Simulation summary

LDA gives Mo2PtAg (Pmm2, No. 25) (ε_[010] = -2.4%, uniaxial) a cell volume per atom of 14.8 A^3/atom.
WC gives ordered Sn0.25Si0.75O2 (C2/m, No. 12) (under biaxial strain of +1% in the (100) plane) a cell volume per atom of 9.0 A^3/atom.
PET-MAD-S 1.6 (machine-learned potential) gives ordered W0.75Mo0.25O3 (I4mm, No. 107) (pressure: 6 GPa) a cell volume per atom of 13.4 A^3/atom.
GFN1-xTB (tight binding) predicts that Ga2Al2SbAs3 (Fmm2, No. 42) has a cell volume per atom of 23.9 A^3/atom.
PBE gives Li2TaNbO6 (R-3, No. 148) (ε_[1-100] = +0.8%, uniaxial) a cell volume per atom of 10.9 A^3/atom.
PBE predicts that layered hexagonal AlN (P63/mmc) has a cell volume per atom of 9.9 A^3/atom. When AlN (P63mc) is measured, the volume is 10.43 Å³/atom (diffraction).
PET-MAD-S 1.6 (machine-learned potential) gives InGaO3 (P63/mmc, No. 194) (under biaxial strain of +0.8% in the (0001) plane) a cell volume per atom of 11.6 A^3/atom. Experiment gives unstrained InGaO3 (P63/mmc) a volume of 11.42 Å³/atom (diffraction).
PET-OMat-S (machine-learned potential) gives PtIr3Si4 (P4mm, No. 99) a cell volume per atom of 14.3 A^3/atom.